GST124 (I4̄m2) / PBE / atomic volume 32.4 Å3/atom
WVO4 (Cmmm), +1% uniaxial strain along [010], other dimensions held / PBE / D(E) averaged from about 0.2 eV below to about 0.2 eV above EF 0.433 states/eV per atom / spin polarization P close to the Fermi level 62.08 % / maximum atom-resolved spin moment 1.697 Bohr magnetons / strain energy Es 1.211 meV atom⁻¹ / stress along the uniaxial loading direction (positive for tension) 4.127 GPa
N₂ScY (P4/mmm) / vdW-DF2 (remark: doubtful: the gap is so narrow that the bands may be inverted) / harmonic mean of the directional hole effective masses 0.362 mₑ
tantalum pentoxide (Cmmm), +4.5% [001] uniaxial strain / HSE06@PBE / calculated smallest valence-to-conduction band gap at the same k-point 4.043 eV [experiment: unstrained Ta2O5 (Amm2): band gap = 4.0 eV (powder, diffuse reflectance)]